{"formula": "Sr4Al6MoO16", "sg": "I-4m2", "xc": "r2SCAN", "calculated bandgap energy [eV]": 3.9}
{"formula": "hexagonal Ba3(BO3)As", "sg": "No. 194", "xc": "HSE06", "calculated bandgap energy [eV]": 2.3}
{"formula": "orthorhombic PbCr2TeO8", "sg": "No. 65", "xc": "r2SCAN+U", "calculated bandgap energy [eV]": 1.3}
{"formula": "Sc3Mg2Pd3", "sg": "P4/mmm", "xc": "r2SCAN", "calculated bandgap energy [eV]": 0.0}
{"formula": "SmSc(BO3)2", "sg": "R-3", "xc": "HSE06", "remark": "4f levels left out", "calculated bandgap energy [eV]": 6.5}
{"formula": "Fe2Rh5Si", "sg": "Pbam", "xc": "r2SCAN", "calculated bandgap energy [eV]": 0.0}
{"formula": "cubic Zn2Ge3O8", "sg": "No. 212", "xc": "HSE06", "calculated bandgap energy [eV]": 4.6}
{"formula": "orthorhombic Li2Sm2Si3", "sg": "No. 63", "xc": "r2SCAN", "remark": "4f levels left out", "calculated bandgap energy [eV]": 0.0}
{"formula": "rhombohedral As2TeS2", "sg": "No. 166", "xc": "HSE06", "calculated bandgap energy [eV]": 1.0}
{"formula": "cubic ordered In0.875Al0.125As", "sg": "No. 216", "xc": "HSE06", "calculated bandgap energy [eV]": 0.6}
{"formula": "orthorhombic Sr3Hf2O7", "sg": "No. 68", "xc": "DD-r2SCANH with spin-orbit coupling", "calculated bandgap energy [eV]": 6.9}
{"formula": "monoclinic Sc3AsTe3", "sg": "No. 11", "xc": "HSE06 with spin-orbit coupling", "calculated bandgap energy [eV]": 0.0}
{"formula": "triclinic SmB6O8[B(OH)3](OH)5", "sg": "No. 2", "xc": "HSE06", "remark": "4f levels left out", "calculated bandgap energy [eV]": 7.8}
{"formula": "epsilon-gallium monotelluride", "xc": "DD-r2SCANH with spin-orbit coupling", "calculated bandgap energy [eV]": 1.4, "experiment": "GaTe (monoclinic, C2/m): band gap = 1.7 eV"}
{"formula": "tetragonal Bi2OSe2", "sg": "No. 129", "xc": "HSE06+D3", "calculated bandgap energy [eV]": 1.0}
{"formula": "tetragonal CuHg2BSe4", "sg": "No. 121", "xc": "HSE06", "calculated bandgap energy [eV]": 0.8}
{"formula": "scheelite-type silver(I) perrhenate", "xc": "r2SCAN", "calculated bandgap energy [eV]": 2.5}
{"formula": "K2ThS3", "sg": "C2/m", "xc": "DD-r2SCANH with spin-orbit coupling", "calculated bandgap energy [eV]": 4.9}
{"formula": "tetragonal ZnGa2GeN4", "sg": "No. 121", "xc": "DD-r2SCANH with spin-orbit coupling", "calculated bandgap energy [eV]": 3.5, "experiment": "ZnGa2GeN4 (alloy, P63mc): band gap = 3.02 eV"}
{"formula": "orthorhombic K2CuNbSe4", "sg": "No. 70", "xc": "HSEsol", "calculated bandgap energy [eV]": 2.5}
{"formula": "monoclinic SrAuO2", "sg": "No. 12", "case": "start: r²SCAN", "xc": "GW (G₀W₀@r2SCAN)", "calculated bandgap energy [eV]": 3.2}
{"formula": "stannite Cu2CdSiTe4", "sg": "No. 121", "xc": "HSE06", "calculated bandgap energy [eV]": 1.3}
{"formula": "orthorhombic In2AlN3", "sg": "No. 36", "xc": "DD-RSH-CAM with spin-orbit coupling", "calculated bandgap energy [eV]": 2.3}
{"formula": "triclinic Li5Bi2Fe3O10", "sg": "No. 1", "xc": "r2SCAN+U", "calculated bandgap energy [eV]": 0.9}